Simulation summary

Q: What does DFT-r2SCAN give for a 2D sheet of SnGeHf$_2$O$_6$ (remark: doubtful)?
A: The ionization potential is 6.24 eV.

Task: estimate the MACE-MPA-0+D3(BJ) (machine-learned potential) result for the indium gallium aluminum oxide In$_2$GaAlO$_6$ in R3 (-1.5% uniaxial strain along [11-20]).
Answer: elastic strain energy 1.844 meV per atom and tension-positive uniaxial stress -3.617 GPa

Q: What does WC give for the lanthanum copper germanide LaCuGe in P6$_3$/mmc (on the lattice of LaCuSn) (remark: doubtful)?
A: The DOS near E$_F$ (about ±0.2 eV) is 0.212 states/eV per atom.

Q: What does DFT-r2SCAN give for the lithium iridium molybdenum oxide Li$_2$IrMoO$_6$ in R3?
A: The magnetic moment per atom is 0.10 μ_B/atom.

Task: estimate the DFT-PBEsol result for GeSiO4 in I41md.
Answer: effective mass of electrons 0.31 m₀

Q: What does DFT-PBE give for BaSrHfTiO$_6$ in Pmmm (+1% biaxial strain in the (001) plane, other dimensions held)?
A: The elastic strain energy is 2.994 meV per atom and the avg. in-plane stress (+ = tension) is 3.715 GPa.

Task: estimate the PW91 result for Li4CaN2 in I41/amd (+2.4% biaxial strain in the (001) plane).
Answer: calculated smallest valence-to-conduction band gap at the same k-point 1.514 eV

Q: What does DFT-PBE give for the lead strontium zirconium oxide PbSrZr$_2$O$_6$ in Amm2?
A: The formation energy from the elements is -2.87 eV per atom.

Q: What does DFT-PBEsol give for a 2D sheet of VMoSeTe$_3$?
A: The mean NN distance is 2.588 Å, the thickness excluding van der Waals radii is 3.644 Å, the a-axis length is 3.420 Å, the cell length b is 5.967 Å and the average distance from the V site to its 6 nearest neighbors is 2.615 Å.

Q: What does RPBE give for Au4C3 in R-3m?
A: The DOS near E$_F$ (about ±0.2 eV) is 0.470 states/eV per atom.

Task: estimate the DFT-PBE result for PdHg7 in Pmm2 (on the lattice of PdAg7).
Answer: DOS near E$_F$ (about ±0.2 eV) 0.259 states/eV per atom

Q: What does RPBE give for the Ru-Cu-Al compound RuCuAl in F$\bar{4}$3m (+3% biaxial strain in the (111) plane)?
A: The elastic strain energy is 5.876 meV per atom.

Q: What does DFT-PBEsol give for Ba2ZrSnO6 in Fm-3m?
A: The ε(0) is 28.4.

Task: estimate the MACE-MPA-0 (machine-learned potential) result for In$_2$TeN in Imma.
Answer: cell volume per atom 28.0 Å3/atom

Task: estimate the DFT-PBE result for the Os-Ru-Al compound OsRuAl$_4$ in C2/m (+3.6% shear strain between [010] and [100]) (remark: doubtful: the gap is so narrow that the bands may be crossed or inverted).
Answer: calculated smallest valence-to-conduction band gap at the same k-point 0.458 eV

Task: estimate the rSCAN result for HfTi2TaSi8 in Pm (at 8 GPa).
Answer: DOS near E$_F$ (about ±0.4 eV) 0.317 states/eV per atom

Task: estimate the PBE+D3(BJ) result for demicheleite-(Br) (BiSBr) (+2% biaxial strain in the (010) plane, other dimensions held) (remark: doubtful).
Answer: hole effective mass (harmonic mean over directions) 1.087 m₀

Q: What does BLYP give for the tin hafnium fluoride Sn$_3$HfF$_{10}$ in Pmmm (remark: doubtful: it includes the strain energy of another functional's geometry)?
A: The formation energy from the elements is -2.85 eV per atom.

Q: What does PET-OMAD-S (machine-learned potential) give for the indium gallium aluminum phosphide InGa$_2$AlP$_4$ in Cm?
A: The formation energy from the elements is -0.37 eV per atom.

Q: What does optB88-vdW give for YGa3 in Pm-3m (remark: doubtful)?
A: The Fermi velocity averaged over the Fermi surface is 6.905 10⁵ m/s.

Q: What does HSE06@PBE give for a 2D sheet of MoSSe (-1.5% uniaxial strain in its plane, at right angles to a shortest lattice vector)?
A: The calculated bandgap is 2.26 eV.

Q: What does DFT-PBE give for the yttrium tantalum niobium oxide Y$_2$TaNbO$_8$ in P2 (at 4 GPa)?
A: The a-axis length is 5.111 Å, the cell length b is 5.424 Å, the unit-cell edge length c is 5.303 Å, the ρ$_{calc}$ is 6.587 g/cc, the mean NN distance is 1.977 Å and the minimum first-shell coordination distance d$_{min}$ of O is 1.858 Å.

Task: estimate the DFT (LDA) result for Cd$_2$VAsO$_7$ in C2/m.
Answer: minimum first-shell coordination distance d$_{min}$ of Cd 2.203 Å and maximum first-shell bond length around cadmium 2.317 Å

Q: What does DFT-PBE give for the Fe-Co-Au compound Fe$_2$CoAu in P4/mmm?
A: The DOS near E$_F$ (about ±0.2 eV) is 0.973 states/eV per atom, the Fermi velocity averaged over the Fermi surface is 2.790 10⁵ m/s, the spin polarisation of the electronic states near the Fermi level is -68.34 % and the maximum atom-resolved spin moment is 2.722 μ_B.

Task: estimate the DFT-PBEsol result for HfO2 in I41/amd (on the lattice of TiO2).
Answer: calculated smallest valence-to-conduction band gap at the same k-point 4.481 eV
Measurements on unstrained HfO2 (phase not stated) find a smallest direct gap of 5.9 eV.

Task: estimate the DFT-PBE result for β-Sn (-2.4% uniaxial strain along [110], other dimensions held).
Answer: lowest q = 0 optical phonon frequency ν$_{opt}$ (minus sign if imaginary) 44.85 cm^-1

Q: What does DFT-PBEsol give for HfZrSi$_2$O$_8$ in I$\bar{4}$m2 (at 3 GPa)?
A: The (V − V$_0$)/V$_0$ is -1.299 %.

Task: estimate the revPBE result for Mn2CoCuSb2 in P-4m2 (-1.5% biaxial strain in the (100) plane).
Answer: DOS near E$_F$ (about ±0.2 eV) 0.267 states/eV per atom, spin polarisation of the electronic states near the Fermi level 95.45 % and maximum atom-resolved spin moment 3.654 μ_B

Q: What does DFT-PBE give for Co3Ni2Si10 in R-3m?
A: The formation energy from the elements is -0.44 eV per atom.

Task: estimate the SevenNet-l3i5 (machine-learned potential) result for the yttrium scandium nitride YSc$_2$N$_3$ in Immm.
Answer: formation energy from the elements -1.83 eV per atom

Task: estimate the DFT-r2SCAN result for B3 AlAs.
Answer: cell volume per atom 22.9 Å3/atom
Measurements on it find a volume of 22.67 Å³/atom (diffraction).

Task: estimate the DFT-PBE result for the lithium vanadium oxide LiVO$_2$ in R$\bar{3}$m (-3% uniaxial strain along [0001]).
Answer: DOS near E$_F$ (about ±0.2 eV) 0.557 states/eV per atom, Fermi velocity averaged over the Fermi surface 2.659 10⁵ m/s, elastic strain energy 6.007 meV per atom and tension-positive uniaxial stress -7.254 GPa